DFT results

| compound | space group | case | measured | functional | remark | result |
|---|---|---|---|---|---|---|
| B2 RuAl | Pm-3m | - | - | revTPSS | doubtful | average Fermi velocity 5.623 10⁵ m/s |
| monoclinic Ti₃WO₈ | C2/m, #12 | -1% (001) biaxial strain | - | DFT (r2SCAN) | - | maximum site-projected spin moment 0.826 μ_B; E_strained − E_unstrained 2.203 meV per atom; average in-plane normal stress (+ tensile, − compressive) -2.835 GPa |
| hcp Cd | - | P = 2 GPa | - | PET-OMat-S (machine-learned potential) | without LO-TO splitting | top zone-centre optical mode 130 1/cm |
| trigonal TiFe₂LaO₆ | P3m1, #156 | - | - | r2SCAN+rVV10 | - | density of states N(E) averaged over approximately EF ± 0.2 eV 0.202 states/eV per atom; spin polarization ratio near the Fermi energy -100 %; maximum site-projected spin moment 3.911 μ_B |
| cubic PbCdAg₂ | F4̄3m, #216 | - | - | PET-OMat-S (machine-learned potential) | - | c11 41.75 GPa; c12 62.48 GPa; c44 4.36 GPa |
| tetragonal ordered HgS₀.₈Se₀.₂ | I4̄m2, #119 | - | - | Stillinger-Weber (force field) | - | volume 25.7 Å³ per atom |
| rhombohedral MoSTe | R3m, #160 | - | - | DFT-LDA | - | lowest q = 0 optical phonon frequency ν_opt (minus sign if imaginary) 162.5 1/cm |
| ferroelectric LiNbO3 | R3c | - | volume 10.55 Å³/atom (diffraction) | SevenNet-l3i5+D3(BJ) (machine-learned potential) | - | volume 10.8 Å³ per atom |
| monoclinic Al₂Sc₂GaYN₆ | C2, #5 | P = 6 GPa | - | DFT (PBE) | - | direction-averaged hole mass mh (harmonic mean) 0.488 m₀ |
| hexagonal WS₂ | P6₃/mmc, #194 | +2% [112̄0] uniaxial strain | - | PET-OMAD-S+D3(BJ) (machine-learned potential) | - | E_strained − E_unstrained 4.766 meV per atom; uniaxial stress (tension positive) 4.643 GPa |
| orthorhombic ReLa₃O₈ | Cmcm, #63 | +1% [100] uniaxial strain | - | HSE06@PBE | - | calculated smallest valence-to-conduction band gap at the same k-point 3.458 eV |
| hexagonal PbInSi | P6₃/mmc, #194 | P = 0.5 GPa | - | SCAN | - | density of states N(E) averaged over approximately EF ± 0.2 eV 0.411 states/eV per atom |
| cubic ordered Sn₀.₁₂₅Si₀.₈₇₅ | P4̄3m, #215 | - | - | DFT (PBE) | - | volume 22.1 Å³ per atom |
| rhombohedral ordered GeS₀.₅Se₀.₅ | R3̄m, #166 | - | - | DFT (PBE) | - | volume 21.4 Å³ per atom |
| tetragonal HfO₂ | - | -1.5% (001) biaxial strain | unstrained HfO2 (P21/c): volume 11.53 Å³/atom (diffraction) | SCAN | - | volume 10.6 Å³ per atom |
| monoclinic Ni₄Pt₂FeMn | C2/m, #12 | +2.25% [001] uniaxial strain | - | DFT (PBEsol) | - | density of states N(E) averaged over approximately EF ± 0.2 eV 0.740 states/eV per atom; spin polarization ratio near the Fermi energy -39.84 %; maximum site-projected spin moment 3.415 μ_B |